First-principles data

When WBi₂O₆ in No. 29 is calculated with r2SCAN+rVV10, the formation enthalpy is -1.90 eV per atom. Measurements on it find a formation enthalpy of -1441 kJ/mol (oxide-melt solution calorimetry). We ran r²SCAN on CrGeTe3 in R-3 and found that its formation enthalpy is -0.31 eV per atom. When Ga₂Zn₃Ba₃ in No. 63 is calculated with r²SCAN, the formation enthalpy is -0.33 eV per atom. We ran r²SCAN on Fe₅B₂P in No. 140 and found that its formation enthalpy is -0.30 eV per atom. We ran r²SCAN on PtFe₄ in No. 87 and found that its formation enthalpy is -0.17 eV per atom. We ran r²SCAN on Ir₆TiSc₁₇O₃₆ in No. 1 and found that its formation enthalpy is -3.00 eV per atom. When Ag₆Y₅Ca in No. 65 is calculated with r²SCAN, the formation enthalpy is -0.32 eV per atom. We ran r²SCAN on Cu₇Ni₅ in No. 164 and found that its formation enthalpy is 0.01 eV per atom. When LiSn2P2 in R-3m is calculated with vdW-DF3-opt2, the formation enthalpy is -0.26 eV per atom. When Ag₁₈Cu₅₄F in No. 99 (spin-unpolarized) is calculated with r²SCAN, the formation enthalpy is 0.04 eV per atom. We ran r²SCAN on KMgAsO4 in Pna21 and found that its formation enthalpy is -2.12 eV per atom. We ran r²SCAN on Co₅Sm₂B₄ in No. 69 and found that its formation enthalpy is -0.42 eV per atom.